## IrCoCa<sub>2</sub>O<sub>6</sub> (P2<sub>1</sub>/c)
r2SCAN results
shear modulus of elasticity: 70 GPa
E: 183 GPa

## In<sub>4</sub>Sb<sub>3</sub>As (I-42m), temperature: 300
Boltzmann equation in the hybrid HSE06 results
mean phonon thermal conductivity at 300 K from Boltzmann transport with the HSE06 hybrid functional: 12.87 W/mK
smallest eigenvalue of κ<sub>lat</sub> (HSE06, phonon BTE, T = 300 K): 12.16 W/mK
ratio of maximum to minimum directional lattice thermal conductivity at 300 K from the Boltzmann transport equation with HSE06: 1.09
average phonon broadening relative to mode frequency at 300 K from the BTE with the HSE06 hybrid functional: 1.10 %
off-diagonal share of the lattice thermal conductivity at 300 K in an HSE06 BTE calculation: 1.00 %

## CuLaSrS<sub>3</sub> (Pnma), (1 0 1) face
r2SCAN results
surface energy: 0.61 J/m²

## Ag2TeF6 (P42/mnm)
r2SCAN0 results
volume per atom: 17.1 Å^3/atom

## AlIn<sub>2</sub>P<sub>3</sub> (Imm2)
r2SCANh results
theoretical energy gap: 2.33 eV

## skippenite (Bi2TeSe2) (R-3m)
HSE06 results
theoretical minimum direct energy gap: 1.19 eV
experiment: Bi2TeSe2 (alloy, R-3m): band gap = 0.25 eV (ARPES at 10-80 K)

## Ag<sub>4</sub>BaTe<sub>3</sub> (P4/mmm), (1 1 0) face
r2SCAN+rVV10 results
surface energy: 0.49 J/m²

## LaTaN3 (P21/c), gap: G0W0
r2SCAN with the gap of G0W0 from r2SCAN, with independent particles results
max. principal optical refractive index extrapolated to zero photon energy: 3.13
single-oscillator energy E<sub>0</sub>: 4.3 eV

## Ba<sub>3</sub>Ti<sub>3</sub>O<sub>12</sub>B<sub>2</sub> (P-62m)
DD-RSH-CAM with spin-orbit coupling results
theoretical DD-RSH-CAM direct–fundamental gap difference E<sub>g</sub>,dir − E<sub>g</sub>: 0.51 eV

## Sc<sub>3</sub>Te<sub>2</sub>S<sub>2</sub> (C2/m)
Eliashberg theory (on r2SCAN's linear response, with PBEsol's spin-orbit correction) results
Sommerfeld constant from r2SCAN with any spin-orbit coupling correction included: 6.10 mJ/(mol K²)
anisotropic Eliashberg Tc with the r2SCAN functional (incl. SOC correction, if any): 0.0 K
λ: 0.24
isotropic Eliashberg T<sub>c</sub> (r2SCAN, SOC-corrected where applicable): 0.0 K
λ⟨ω²⟩ (r2SCAN, with any SOC correction): 127 meV²
electron-phonon-coupling-weighted log-average phonon energy: 19.4 meV

## In<sub>3</sub>MgBa (I-4m2)
r2SCAN results
B<sub>0</sub>: 40 GPa

## Ga<sub>9</sub>Dy<sub>3</sub>Li<sub>2</sub> (Immm)
r2SCAN results
enthalpy of formation: -0.58 eV per atom